Computed values

[DFT-PBEsol] Nb (Im-3m): volume per atom = 18 Å³/atom; vs expt.: volume 18.07 Å³/atom (diffraction)
[CHGNet 0.3.0 (machine-learned potential)] ordered Ta0.5Nb0.5SF2 (P4/mmm), -3% [100] uniaxial strain: volume per atom = 20 Å³/atom
[PET-MAD-S 1.6 (machine-learned potential)] WZrHf2Si4 (Pmm2): volume per atom = 17 Å³/atom
[DFT-PBEsol] RuCoSi4 (R-3m): volume per atom = 14 Å³/atom
[SevenNet-0 (machine-learned potential)] HfNi5 (F-43m), -1.5% uniaxial strain along [110]: volume per atom = 12 Å³/atom
[PET-OMAD-S (machine-learned potential)] Sn2Ge5Se7 (C2/m): volume per atom = 23 Å³/atom
[non-SCC DFTB (tight binding)] silicon(IV) oxide (C2), +0.75% (001) biaxial strain: volume per atom = 16 Å³/atom; vs expt.: unstrained SiO2 (P3221): volume 12.56 Å³/atom (298 K, diffraction)
[MACE-MPA-0 (machine-learned potential)] L10 NiCu (P4/mmm): volume per atom = 11 Å³/atom
[PET-OMat-S (machine-learned potential)] zirconium(IV) silicate (R-3m), pressure: 6 GPa: volume per atom = 22 Å³/atom; vs expt.: ZrSiO4 (I41/amd) at ambient pressure: volume 10.94 Å³/atom (diffraction)
[vdW-DF2] caesium lead triiodide (P4/mbm), -1.5% (001) biaxial strain: volume per atom = 51 Å³/atom; vs expt.: unstrained CsPbI3 (Pnma): volume 44.51 Å³/atom (295 K, diffraction)
[DFT (r2SCAN)] hexagonal-diamond germanium, pressure: 4.5 GPa: volume per atom = 22 Å³/atom; vs expt.: Ge (Fd-3m) at ambient pressure: volume 22.63 Å³/atom (diffraction)
[TPSS] zinc-blende cadmium(II) selenide (F-43m): volume per atom = 30 Å³/atom; vs expt.: CdSe (P63mc): volume 28.05 Å³/atom (diffraction)
[DFT (LDA)] beta-zinc pyrovanadate, -3.6% [100] uniaxial strain: volume per atom = 12 Å³/atom; vs expt.: unstrained Zn2V2O7 (C2/m): volume 12.71 Å³/atom (diffraction)
[DFT-PBE] YGaN2 (P4/mmm): volume per atom = 13 Å³/atom
[rev-vdW-DF2] Ge2Al2Te5 (P-3m1), at 2 GPa: volume per atom = 26 Å³/atom
[DFT (r2SCAN)] ordered Mg0.25Zn0.75S0.5Te0.5 (P3m1): volume per atom = 25 Å³/atom
[DFT-PBE] tetragonal PbTiO3 (P4mm), -1.5% uniaxial strain along [001] (remark: doubtful: it relaxed to a cell whose proportions differ from the given one's by over 8%): volume per atom = 14 Å³/atom; vs expt.: unstrained PbTiO3 (P4mm): volume 12.62 Å³/atom (298 K, diffraction)
[DFT-PBE] Nb3B4 (Immm): volume per atom = 10 Å³/atom; vs expt.: volume 10.97 Å³/atom (diffraction)
[PET-MAD-S 1.6+D3(BJ) (machine-learned potential)] AlInScN3 (Cm), 29% unlike-species pairs, Cm ordering: volume per atom = 13 Å³/atom
[MACE-MPA-0 (machine-learned potential)] Mg2Pd (P6222): volume per atom = 19 Å³/atom
[PET-OMAD-S (machine-learned potential)] ordered SrZr0.5Ti0.5O3 (P4/mcc): volume per atom = 13 Å³/atom
[MACE-MPA-0 (machine-learned potential)] pyrochlore silver tantalate, +1.2% (110) biaxial strain: volume per atom = 15 Å³/atom; vs expt.: unstrained AgTaO3 (R3c): volume 12.10 Å³/atom (diffraction)
[DFT-PBEsol] t-zirconium(IV) oxide, -3% [001] uniaxial strain: volume per atom = 11 Å³/atom; vs expt.: unstrained ZrO2 (P42/nmc): volume 11.13 Å³/atom (diffraction)
[MACE-MPA-0 (machine-learned potential)] ScPb2NbO6 (Pmm2), -0.8% uniaxial strain along [010]: volume per atom = 14 Å³/atom
[DFT (r2SCAN)] NbTi2ZrSi8 (Pm), -2% [100] uniaxial strain: volume per atom = 15 Å³/atom
[DFT-PBE] MoTa (Cmmm), +1.5% (100) biaxial strain: volume per atom = 17 Å³/atom
[PET-OMat-S (machine-learned potential)] NbTiSr2O6 (P4/mmm): volume per atom = 13 Å³/atom
[DFT-PBE] Ni4HCl (P2/m): volume per atom = 12 Å³/atom
[DFT-PBEsol] Pb2GeS3 (P-3m1), -1.2% biaxial strain in the (0001) plane: volume per atom = 23 Å³/atom
[DFT (r2SCAN)] ordered Zr0.5Ti0.5Ge0.75Si1.25 (C2): volume per atom = 16 Å³/atom
[r²SCAN+rVV10] HfSSe (C2/m): volume per atom = 24 Å³/atom
[DFT (r2SCAN)] MoTiN2 (Cc), -1.5% (100) biaxial strain: volume per atom = 10 Å³/atom